First-principles data

compound  space group  system  functional  atomic volume [Å³/atom]  measured
InSnTe2  No. 123  +0.5% biaxial strain parallel to (001)  DFT-r2SCAN  31.6  -
SnGeSi4N8  Pm  -1.2% uniaxial strain along [100]  PET-OMAD-S (machine-learned potential)  11.6  -
Cd6S3Se2Te  No. 156  -  Stillinger-Weber (force field)  27.1  -
rocksalt sodium fluoride  No. 225  -  rSCAN  12.0  volume 12.49 Å³/atom (341 K, diffraction)
Pt5InP  No. 123  +0.5% biaxial strain parallel to (110)  DFT-PBE  16.2  -
tin carbide  No. 186  -  DFT-r2SCAN  16.1  -
cubic barium stannate  No. 221  -  CHGNet 0.3.0 (machine-learned potential)  14.7  volume 13.87 Å³/atom (diffraction)
Cu2MnGaSe4  No. 82  -  PET-OMat-S (machine-learned potential)  22.4  -
Ti4In2BO  No. 164  -  MACE-MPA-0 (machine-learned potential)  15.3  -
Hf3ZrO8  No. 38  +1% [001] uniaxial strain  MACE-MPA-0 (machine-learned potential)  11.5  -
NaCrF4  No. 14  -  PBE+U  13.4  volume 12.66 Å³/atom (diffraction)
Ge3Si5  No. 6  -  optB86b-vdW  21.2  -